Calculated properties

formula	symmetry	case	functional	remark	result	expt.
Ba2CuO2I	Pmmn	-	r2SCAN, of the electrons alone	-	refractive index 1.920; birefringence 0.083	-
orthorhombic Ni4B3	-	-	r²SCAN	-	formation energy -0.3 eV/atom	formation enthalpy -179.1 kJ/mol (orthorhombic, 298 K)
NdCuO2	P63/mmc	-	PBEsol, of the electrons alone, at long wavelengths	-	refractive index 2.251; birefringence 0.120	-
LiRh	P-6m2	(0001) surface	PBE	-	work function 2.4 eV	-
CeNi4Cd	F-43m, no. 216	-	r²SCAN	-	formation energy -0.3 eV/atom	-
L12 TaIr3	-	(1 1 1)-oriented surface	PBE	-	work function 5.2 eV	-
Ir on 3-plane AlP on GaP(110)	-	-	our DFT code (LDA)	-	electron barrier 1.69 eV; log10 of the density of mid-gap states 12.96 per eV and cm²; work of separation 2.42 J/m²	-
H3CO-Si(O)-Si-CH3 dimer structure at ε = +1%	-	-	VASP (PBE, initial state)	-	Si 2p shift of the right atom -0.12 eV	-
RuVN	P3m1, no. 156	-	r2SCAN+rVV10	-	density 9.03 g/cm³; energy above competing phases 137 meV/atom; cohesive energy 6.29 eV/atom; states at Fermi level 0.42 per eV per atom	-
CuAlHfSe4	I-4, no. 82	-	r²SCAN	-	volume 25 Å³/atom	-
BaMg(CO3)2	R-3c, no. 167	-	a hybrid's calculation of manganese's light (HSE06 ΔSCF on r2SCAN+U's structure, scaled to measurement)	-	energy of Mn²⁺'s emission 1.91 eV	-
PtIn3	Cmce, no. 64	-	PBE	-	magnetic moment 0.0 μB/atom	-
rock-salt TiN	-	-	PBE	-	density 5.37 g/cm³; energy above competing phases -329 meV/atom; cohesive energy 7.00 eV/atom; states at Fermi level 0.42 per eV per atom	density 5.3 g/cm³, cohesive energy 6.7 eV per atom (rock-salt)
HgPo	F-43m, no. 216	-	r2SCAN+rVV10	-	magnetic moment 0.0 μB/atom	-
ZIF(Cd) functionalized with CH3 at ligand site 2 and having Br at sites 4 and 5	-	-	our DFT code (PBE-D4)	-	stiffness under even strain 5.16 GPa; static permittivity 2.49; largest sphere that fits 9.88 Å	-
CsNdTi2O6	P4/mmm	-	r²SCAN	-	volume 16 Å³/atom	-
CsNO2	Imm2, no. 44	-	r2SCAN+rVV10	-	volume 25 Å³/atom	-
K2CdI2F2	I4/mmm, no. 139	(0 0 1)-oriented surface	HSE06, with the vacuum from r2SCAN+rVV10	-	ionisation energy by HSE06 6.95 eV; electron affinity by HSE06 3.20 eV	-
BaPt	Fm-3m, no. 225	(1 0 0)-oriented surface	PBE	-	ionization potential 4.0 eV	-
NV⁻ in 3C-SiC (cap: Sn+Sn, side: C) at strain ε = (+2, +2, −2)%	-	-	PBE spin-spin tensor	-	zero-field splitting D 1144 MHz; rhombic splitting E 586 MHz	-
SiO2: α-quartz with 2 C, 1 O and 2 H added, structure edc1cc	-	-	r²SCAN	-	energy from the start -0.50 eV	-
GaN doped to 10^16.5 cm⁻³ with magnesium, grown at 1000 °C in 10^0 bar of hydrogen with the anion chemical potential a fraction 1 of the way from the anion-poor to the anion-rich limit, and subsequently annealed at 1000 °C	-	-	our DFT code (r2SCAN)	hydrogen from H2 or its compound with the anion, whichever gives it the lower chemical potential	Fermi level at 300 K 0.230 eV	-
Pb2OS	C2/m, no. 12	-	r2SCAN+rVV10	-	formation energy -0.9 eV/atom	-
Na2ZrI6	R-3	-	r2SCAN+rVV10	-	density 4.40 g/cm³; energy above competing phases -3 meV/atom; cohesive energy 3.11 eV/atom	-